DFT results

| compound | symmetry | system | functional | remark | result | measured |
|---|---|---|---|---|---|---|
| SnSi2Ge3 | I-4m2 | (100) surface, 6.1 Å film, hydrogen-capped | DFT-PBEsol | - | γ (relative to bulk and molecular H$_2$) 0.290 J m-2 | - |
| B27 titanium monosilicide(001) surface | - | 7.4 Å thin film | DFT-PBEsol | - | γ$_{surf}$ 2.70 J m-2 | - |
| chalcostibite copper antimony disulfide(100) surface | - | 12.0 Å thin film | DFT-r2SCAN | - | γ$_{surf}$ 0.48 J m-2 | - |
| ZnCd$_2$SSe$_2$(100) surface | #119 | 6.3 Å thin film | DFT-PBE | - | ionization potential (IP) 5.66 eV | - |
| Ti5Ni3Si8 | Pm | - | WC | doubtful: it includes the strain energy of another functional's geometry | E$_f$ -0.61 eV per atom | - |
| gamma-gallium selenide | #160 | neutral vacant selenium site (site 2 of 2), supercell of 52 atoms, under selenium-rich conditions | PBE+D4 | - | ΔE$_f$ 2.73 eV | - |
| Mn2V2O7 | C2/m | - | DFT-r2SCAN | - | maximum site-projected spin moment 3.831 Bohr magnetons | Mn2V2O7 (alpha, triclinic, P-1): ordered moment = 5.19 μB (single crystal, for Mn, 4 K, single-crystal neutron diffraction refinement) |
| Ga$_3$Pt$_2$ | - | (0001)-oriented film, approximately 10 Å thick, with In on the outermost Ga sites | DFT-PBEsol | - | DOS within ~0.2 eV of E$_F$ 0.344 states/eV per atom | - |
| hexagonal diamond Si | P63/mmc | (11-20) surface, 9.6 Å film, hydrogen-capped | HSE06@PBE | - | ionization potential (IP) 5.12 eV | - |
| AlGa$_2$As$_3$ | #36 | - | PET-OMAD-S (machine-learned potential) | - | E$_f$ -0.35 eV per atom | - |
| manganese selenide(10$\bar{1}$0) surface | #194 | 6.5 Å thin film | DFT (LDA) | not the ground state | workfunction 4.98 eV | - |
| AlInPSb | #160 | sulfur atom occupying an antimony lattice site, on 1 of 7 sublattice sites | DFT-PBE | - | unit-cell parameter a 4.227 Å; c 21.27 Å; average of the 4 shortest interatomic distances from the doping site 2.588 Å; relative change in mean atomic volume -2.143 % | - |
| thortveitite-type indium disilicate | - | neutral vacant oxygen site (site 1 of 3), simulation box of 33 atoms | DFT-PBEsol | - | maximum atomic displacement in the host lattice 0.739 Å | - |
| Bi$_2$MnTe$_4$ | #166 | nanosheet, 2-layer | PBE+D3(BJ) | - | ionization potential (IP) 4.56 eV | - |
| zirconium titanate | #12 | vanadium atom occupying a titanium lattice site, on 1 of 6 sublattice sites | DFT-PBE | - | total spin magnetic moment of the cell 1 Bohr magnetons; maximum site-projected spin moment 1.036 Bohr magnetons | - |
| Hg$_2$CdZn$_3$S$_6$ | #1 | - | GLLB-SC | - | m$_h$* (harmonic average over directions) 0.373 mₑ | - |